MnP-type NiSi (Pnma) by OFR2 → volume per atom 11.9 A^3/atom [experiment: volume = 12.10 Å³/atom (diffraction)]